| Crystal | Space group | Theory | Average volume per atom [Å³/atom] | lab value |
|---|---|---|---|---|
| GeSiO4 | Cmmm | r2SCAN | 9 | - |
| Cu2GaAlTe4 | I-4 | HSE06 | 28 | - |
| BaSnSbH | R3m | HSE06 | 28 | - |
| Bi4O7 | P-1 | r2SCAN+rVV10 | 15 | volume 15.47 Å³/atom (diffraction) |
| cubic perovskite NaOsO3 | - | r2SCAN | 11 | - |
| La2SnS | P63/mmc | r2SCAN+rVV10 | 30 | - |
| CsBiS2 | R-3m | r2SCAN+rVV10 | 30 | - |
| Sn3O4 | C2/m | r2SCAN+rVV10 | 16 | - |
| Na3TbCd2Pb2 | Fmm2 | r2SCAN | 26 | - |
| cubic perovskite CsCaCl3 | Pm-3m | r2SCAN | 32 | - |
| Li2PbSnF6 | R3m | r2SCAN | 13 | - |
| AgHg2TaF6 | P-31m | r2SCAN+rVV10 | 16 | - |